Crystal & Symmetry & System & Theory & Remark & Result & experiment \\
\hline
PbBr$_{2}$ & Cmce & 2D form, 1 layer & GGA-PBE & - & valence band maximum below the vacuum level 7.00 eV & - \\
ordered In$_{0.5}$Ga$_{0.5}$N & Cm & Ge substitutional on Ga (site 2 of 3), 1 in 9 & GGA-PBE & doubtful: it includes the strain energy of another functional's geometry & substitution energy E$_{sub}$ 1.18 eV & - \\
Na$_{2}$LiSc$_{3}$S$_{6}$ & P2/m & Sb substitutional on Sc (site 1 of 2), 1 in 6 & r²SCAN & - & calculated largest energy gap near the Fermi level 0.723 eV; calculated HOMO-LUMO gap 0.723 eV & - \\
half-Heusler HfNiSn & F-43m & - & r²SCAN & - & calculated band-gap energy 0.48 eV & band gap = 0.49 eV (roughly, above 200 K, from the activation of conduction, on a single crystal) \\
delta′-Ti$_{2}$N & I4$_{1}$/amd & (001) facet, 11.1 Å film & DFT-LDA & - & surface energy γ 2.37 J/m^2 & - \\
TiTaC2 & R-3m & (10-10) surface, 4.5 Å film & PET-OMAD-S (machine-learned potential) & - & surface energy γ 4.31 J/m^2 & - \\
ilmenite MgTiO$_{3}$ & - & Nb substitutional on Ti, 25% Nb & GGA-PBEsol & - & total spin magnetic moment of the cell 0.999 Bohr magnetons; largest single-site spin moment (m$_{max}$) 0.391 Bohr magnetons & - \\
Fe$_{3}$CoPdNi & Amm2 & - & r2SCAN+rVV10 & - & net spin moment 1.83 Bohr magnetons per atom & - \\
TiVO$_{3}$ & R3c & - & r²SCAN & not the ground state & largest single-site spin moment (m$_{max}$) 2.296 Bohr magnetons & - \\
LuNi$_{2}$B$_{2}$C & I4/mmm & Mn substitutional on Ni, 1 in 10 & r2SCAN+rVV10 & - & near-Fermi-level density of states (DOS, window half-width ≈ 0.4 eV) 0.254 states/eV per atom & - \\
AgCl & - & (001)-oriented film, about 11 Å thick & r²SCAN & - & E$_{vac}$ − E$_{CBM}$ 4.13 eV & - \\
ordered Cd$_{0.8}$Hg$_{0.2}$S$_{0.2}$Te$_{0.8}$ & Imm2 & - & GGA-PBEsol & - & average volume per atom 32.2 Å³/atom & - \\
ordered CdS$_{0.8}$Se$_{0.2}$ & R3m & - & GGA-PBEsol & - & lattice parameter along the a axis 4.159 angstrom; lattice parameter c 50.99 angstrom; density ρ 5.017 g/cm³; nearest-neighbor distance averaged over all atoms 2.535 angstrom; min. internuclear distance 2.519 angstrom & - \\
ordered In$_{0.4}$Ga$_{0.2}$Al$_{0.4}$As & Cm & (010) facet, 4.1 Å film & GGA-PBEsol & - & E$_{vac}$ − E$_{CBM}$ 3.72 eV & - \\
MoSSe & Cm & - & HSE06@PBE & - & calculated minimum direct band gap 1.802 eV & - \\
ordered Hf$_{0.25}$Zr$_{0.75}$O$_{2}$ & P$\bar{4}$2m & Y substitutional on Zr (4-fold site), 8.33% Y & r²SCAN & - & lattice parameter along the a axis 5.112 angstrom; lattice parameter c 5.198 angstrom; average distance from the dopant site to its 4 nearest neighbors 2.234 angstrom; volumetric strain based on volume per atom 0.953 % & - \\
monoclinic ZrO$_{2}$ & P2$_{1}$/c & (010) facet, 7.9 Å film & DFT-LDA & - & E$_{vac}$ − E$_{CBM}$ 1.87 eV & ZrO2 (phase not stated): electron affinity = 2.5 eV \\
FeRh$_{2}$Ni & P$\bar{6}$m2 & - & GGA-PBEsol & doubtful & near-Fermi-level density of states (DOS, window half-width ≈ 0.2 eV) 1.774 states/eV per atom; mean Fermi speed 2.543 10⁵ m/s & - \\
MgGeN$_{2}$ & P3m1 & - & GGA-PBEsol & doubtful & heat of formation -0.45 eV atom⁻¹ & - \\
ordered LiTa$_{0.5}$Nb$_{0.5}$O$_{3}$ & R$\bar{3}$ & Hf substitutional on Nb, 1 in 4 & HSE & doubtful & total spin magnetic moment of the cell 1 Bohr magnetons & - \\
B$_{2}$AsSb & R3m & (11$\bar{2}$0) facet, 3.5 Å film & GGA-PBEsol & - & calculated minimum direct band gap 1.372 eV & - \\
Sn$_{4}$Ge$_{3}$ & C2/m & (001) facet, 18.5 Å film & GGA-PBEsol & - & WF 4.13 eV & - \\
Y$_{3}$TlZnP$_{4}$ & P$\bar{4}$3m & - & GGA-PBE & - & lattice parameter along the a axis 6.479 angstrom; density ρ 4.032 g/cm³; nearest-neighbor distance averaged over all atoms 2.639 angstrom; average nearest-neighbor distance around P (CN = 4) 2.663 angstrom & - \\
Mo3WSe6Te2 & - & sheet & GGA-PBEsol & - & hole conductivity effective mass (directional harmonic mean) 0.638 m₀; alloy formation energy referenced to the corresponding W$_{2}$Se$_{3}$Te and Mo$_{2}$Se$_{3}$Te sheets -2.370 meV per atom & - \\
Ti$_{2}$CS MAX phase & - & Hf substitutional on Ti, 1 in 16 & r2SCAN+rVV10 & - & near-Fermi-level density of states (DOS, window half-width ≈ 0.4 eV) 0.303 states/eV per atom & - \\
defect chalcopyrite CdIn2Se4 & I-4 & - & GGA-PBE & - & G$_{VRH}$ 13.87 GPa; Hill Young's modulus E$_{H}$ 34.98 GPa; elastic stiffness constant C$_{11}$ 34.31 GPa; elastic stiffness constant C$_{12}$ 18.02 GPa; elastic stiffness constant C$_{13}$ 19.49 GPa; elastic stiffness constant C$_{33}$ 37.46 GPa & - \\
In$_{2}$GaPAs$_{2}$ & P3m1 & - & GGA-PBEsol & - & lattice parameter along the a axis 4.154 angstrom; lattice parameter c 10.23 angstrom & - \\
rhombohedral Bi & R$\bar{3}$m & - & RPBE & doubtful & near-Fermi-level density of states (DOS, window half-width ≈ 0.2 eV) 0.074 states/eV per atom & - \\
B$_{6}$C$_{3}$SeS$_{2}$ & - & Te substitutional on S in a sheet, 1 in 6 & HSE & doubtful & valence band maximum below the vacuum level 4.87 eV & - \\
In$_{5}$Bi & R$\bar{3}$m & - & GGA-PBE & - & lattice parameter along the a axis 5.199 angstrom; lattice parameter c 25.43 angstrom & - \\
orthorhombic MgSiN$_{2}$ & - & (100) facet, 5.3 Å film & PBE+D3 & - & valence band maximum below the vacuum level 4.92 eV & - \\
ordered W$_{0.5}$Mo$_{0.5}$Se$_{0.75}$Te$_{1.25}$ & Pm & - & PBE+D3(BJ) & - & near-Fermi-level density of states (DOS, window half-width ≈ 0.4 eV) 0.305 states/eV per atom & - \\